First-principles data

crystal & symmetry & case & functional & calculated band gap [eV] & experiment \\
\hline
Pt5Ag4 & #139 & - & LAK & 0.00 & - \\
CoFeSb & P4/nmm & - & hybrid DFT (HSE06) & 0.00 & - \\
Ca2AuCu & Fm-3m & - & hybrid DFT (HSE06) & 0.00 & - \\
ordered Sn0.75Ge0.25O & #146 & - & hybrid DFT (HSE06) & 2.64 & - \\
GaO (gallium monoxide) & #71 & - & r2SCANh & 3.11 & - \\
KPH2 & #44 & - & evGW0@r2SCAN & 4.50 & - \\
K2LiScI2Br4 & I4/m & +1.5% biaxial strain in the (110) plane & DD-r2SCANH & 5.50 & - \\
LaPdCuZn & #160 & -3.6% (11-20) biaxial strain, out-of-plane dimension fixed & DFT (LDA) & 0.00 & - \\
Mg2CuAgSb2 & #115 & - & hybrid DFT (HSE06) & 0.00 & - \\
MgCuNi2C & #123 & - & hybrid DFT (HSE06) & 0.00 & - \\
RbScTe2 & #166 & - & WC & 0.81 & - \\
CaRhZn & #74 & - & DFT (LDA) & 0.00 & - \\
wurtzite AlAs & P63mc & +1.2% uniaxial strain along [0001] & GLLB-SC & 2.83 & unstrained AlAs (phase not stated): band gap = 2.24 eV (4 K) \\
VIrCo & #194 & +1.5% (0001) biaxial strain & DFT-PBEsol & 0.00 & - \\
CsNaTe & #187 & - & DD-PBE0 & 2.99 & - \\
hexagonal iron germanide & - & - & DFT (LDA) & 0.00 & band gap = 0 eV (hexagonal kagome (CoSn type), metallic, no gap) \\